Simulation summary

crystal, space group, case, method, remark, calculated E_g^dir [eV], measured
As1 Cs3, P63cm, geometry optimized at the r²SCAN+rVV10 level, DD-r2SCANH with spin-orbit coupling, -, 1.01, -
Cu1 Ge1 La3 Se7, P63, -, DFT-r2SCAN, -, 1.60, "band gap = 2.0 eV (hexagonal, approximate value)"
InCl3, C2/m, -, r2SCAN+rVV10, -, 4.16, -
Se4 Sn2 Sr1, Fdd2, geometry optimized at the r²SCAN+rVV10 level, HISS, it relaxed far from the starting structure, 2.15, -
TiCl4, P21/c, -, PBE0, -, 5.77, -
thorianite (ThO2), -, -, HSE06+D3, -, 6.25, "band gap = 5.4 eV (fluorite (cubic), single crystal, spectroscopic ellipsometry)"
Li2 Mo1 O6 Te1, P21/c, based on the r2SCAN crystal structure, mBJ, -, 3.62, -
Sr2SnS3F2, Pnma, on the r2SCAN structure, G0W0 from r2SCAN, -, 3.97, -
cubic double perovskite Ba2MgWO6, -, -, B3LYP, -, 4.72, -
Cs2 Hg1 S8 Sn3, P212121, geometry optimized at the r²SCAN+rVV10 level, DD-r2SCANH with spin-orbit coupling, -, 3.26, band gap = 2.72 eV (orthorhombic)
rock-salt AgF, Fm-3m, -, HSEsol, -, 2.90, "smallest direct gap = 4.63 eV (single crystal, direct transition at zone centre)"
K1 Sb1 Se2, P-1, geometry optimized at the r²SCAN+rVV10 level, an optimally tuned hybrid with spin-orbit coupling, -, 2.43, -
Cs1 O12 Se2 Ta3, P-3m1, -, optB88-vdW, -, 2.62, -
I3 Pb1 Tl1, Cmcm, -, DFT-HSE06, -, 2.89, band gap = 2.3 eV
Ca1 O6 V2, C2/m, -, B3LYP, it relaxed far from the starting structure, 4.80, -
altaite (PbTe), -, geometry optimized at the r²SCAN+rVV10 level, HISS, -, 1.26, "smallest direct gap = 0.32 eV (rocksalt, 300 K, direct)"
CaF2, Fm-3m, -, SCAN, -, 8.27, smallest direct gap = 12.1 eV (far-UV reflectance)
inverse perovskite LiBaF3, -, -, revPBE, -, 6.68, band gap = 9.8 eV
Ge1 Li2 Pb1 S4, I-42m, -, HSEsol, -, 3.04, -
Ba2GdNbO6, I4/m, -, PBE0, -, 5.37, -
Al2 Mn3 O12 Si3, Ia-3d, -, MS2, -, 3.22, -
α-quartz-type GaAsO4, P3121, -, AM05, -, 3.55, -
chalcopyrite CuGaSe2, -, -, r2SCAN0, -, 2.38, band gap = 1.68 eV (chalcopyrite)
Ga2 S4 Sr1, Fddd, based on the r2SCAN crystal structure, DFT-HSE06, -, 4.01, -